Simulation summary

Formula	Symmetry	Case	Functional	Remark	Result	measured
Nb5In(1 1 0) slab	P4/mmm, tetragonal	slab thickness = 9.6 Å	HSE06 hybrid DFT	-	work function φ 4.64 eV	-
Hf2Ti2BiSb(1 0 0) slab	I4mm, tetragonal	slab thickness = 7.9 Å	HSE06 hybrid DFT	doubtful: it includes the strain energy of another functional's geometry	specific surface energy 1.67 J/m^2	-
chalcopyrite MgSiP2	I-42d	Mo substituting for Mg, 25% Mo	HSE06 hybrid DFT	doubtful	calculated max. energy gap near E_F 0.623 eV	undoped MgSiP2 (chalcopyrite, I-42d): band gap 2.03 eV
MnCu4S5(1 0 0) slab	I-4, tetragonal	slab thickness = 12.1 Å	HSE06 hybrid DFT	-	calculated VBM–CBM gap 0.00 eV	-
Co4Ga3Ge(1 1 0) slab	P4/mmm, tetragonal	slab thickness = 10.0 Å	HSE06 hybrid DFT	-	magnetic moment 0.66 μB per atom	-
YAgSe2(1 0 0) slab	P-421m, tetragonal	slab thickness = 13.2 Å	DFT (PBEsol)	-	valence band maximum below the vacuum level 5.86 eV	-
MgYPd5P2	P4/mmm, tetragonal	neutral Mg vacancy (V(Mg)), periodic cell with 36 atoms	TM	-	DOS near E_F (about ±0.4 eV) 0.275 states/eV per atom	-
zinc-blende GaN	F-43m	W substituting for Ga, 1 in 16	HSE06 hybrid DFT	doubtful: the moment doesn't fit the electron count, so bands are partly filled on this k-mesh	calculated max. energy gap near E_F 2.099 eV; calculated gap between the highest occupied and lowest unoccupied levels 0.000 eV; total spin moment m_s of the cell 2 μ_B; largest on-site spin moment 1.039 μ_B	undoped GaN (zincblende, F-43m): band gap 3.23 eV (298 K)
GaAl7Sb7As	Pmm2, orthorhombic	-	DFT (PBEsol)	-	volume per atom 28.4 Å³ per atom	-
Sr2Ni3	-	slab cut parallel to the (100) plane, approximately 8 Å thick, with Ba on the outermost Sr sites	r2SCAN meta-GGA	doubtful: the cell isn't fully relaxed	DOS near E_F (about ±0.2 eV) 0.663 states/eV per atom; spin polarization ratio near the Fermi energy -61.24 %; largest on-site spin moment 0.397 μ_B	-
Mg2Pt(1 0 1) slab	I4/mcm, tetragonal	slab thickness = 18.9 Å	HSE06 hybrid DFT	-	calculated VBM–CBM gap 0.00 eV	-
Np2Pd2In	P4/mbm, tetragonal	Ga dopant on an In site (Ga(In)), 1-in-6 replacement	BEEF-vdW	not the ground state	largest on-site spin moment 3.847 μ_B	-
Mg4NiRhCo2Sb4	I222, orthorhombic	-	DFT (PBEsol)	-	DOS near E_F (about ±0.4 eV) 0.609 states/eV per atom; spin polarization ratio near the Fermi energy -7.76 %; largest on-site spin moment 0.826 μ_B; formation energy referenced to the Ibam phases of Mg2RhCoSb2 and Mg2NiCoSb2 6.278 meV atom⁻¹	-
Cu4O3	I41/amd, tetragonal	W dopant on a Cu site (W(Cu)) (4-fold site), 1-in-16 replacement	HSE06 hybrid DFT	-	DOS near E_F (about ±0.4 eV) 0.122 states/eV per atom; spin polarization ratio near the Fermi energy -70.49 %; total spin moment m_s of the cell 5 μ_B; largest on-site spin moment 0.730 μ_B	-
Sc4PtCu2Ga	R-3m, rhombohedral	-	DFT-LDA	-	DOS near E_F (about ±0.4 eV) 0.731 states/eV per atom	-
CaPb2Te3	Immm, orthorhombic	-	HSE12	-	calculated VBM–CBM gap 1.78 eV	-
Ag2Te2Se	C2/m	(100) surface, 10.4 Å film	vdW-DF2	-	work function φ 5.19 eV	-
La8As3NS3	R-3m, rhombohedral	-	GAM	-	volume per atom 29.5 Å³ per atom	-
orthorhombic silicon(IV) sulfide	Ibam, orthorhombic	Fe dopant on a Si site (Fe(Si)), 1-in-16 replacement	HSE06 hybrid DFT	-	calculated gap between the highest occupied and lowest unoccupied levels 0.965 eV; total spin moment m_s of the cell 4 μ_B; largest on-site spin moment 3.427 μ_B	-
BaSrTi2Sn4O12	I4mm, tetragonal	-	HSE06 hybrid DFT	doubtful: it includes the strain energy of another functional's geometry	formation energy referenced to the P4mm phases of BaTiSn2O6 and SrTiSn2O6 1.453 meV atom⁻¹	-
Mn2ZnGa	P4/mmm, tetragonal	neutral B in an interstitial position (B(i)), vs. pure elements, 32 atoms/cell	r2SCAN meta-GGA	-	formation energy E_f 0.91 eV	-
In7Te10	R32, rhombohedral	-	HISS	-	calculated max. energy gap near E_F 2.023 eV; calculated gap between the highest occupied and lowest unoccupied levels 2.023 eV	-
RuNi5Al6	Cmmm	(010) surface, 12.3 Å film	PET-OMat-S (machine-learned potential)	-	specific surface energy 1.59 J/m^2	-
Sc2As2STe5	-	sheet	revTPSS	-	calculated VBM–CBM gap 0.28 eV	-
Mg2SnSiAs4	I-4, tetragonal	-	DFT (PBEsol)	-	lowest Γ-point phonon frequency excluding acoustic modes (imaginary reported as negative) 62.90 cm-1	-
post-perovskite MgGeO3	Cmcm	(110) surface, 5.4 Å film	HSE06 hybrid DFT	-	calculated minimum direct band gap 3.949 eV	bulk MgGeO3 (Pbca): optical gap 5.68 eV (polycrystal, 295 K, diffuse reflectance)
BaOsBiO6	P312	neutral Bi interstitial, 27-atom cell	r2SCAN meta-GGA	doubtful	largest on-site spin moment 1.202 μ_B	-
ScAlGe	P4/nmm, tetragonal	-	TM	-	DOS near E_F (about ±0.4 eV) 0.498 states/eV per atom	-
Bi3Se3O	P63/m	(0001) surface, 6.0 Å film	r²SCAN+rVV10	-	specific surface energy 0.35 J/m^2	-
AgAlTe2	I-42d	Zn substituting for Ag, 1 in 8	DFT (PBEsol)	-	substitutional energy 0.76 eV	-
Pd3In(1 0 0) slab	Pmmn, orthorhombic	slab thickness = 9.2 Å	DFT (PBEsol)	-	DOS near E_F (about ±0.2 eV) 0.522 states/eV per atom	-
NaLiWO4	R3	-	DFT (PBEsol)	doubtful: the cell isn't fully relaxed	total (electronic + ionic) dielectric constant 4.9	-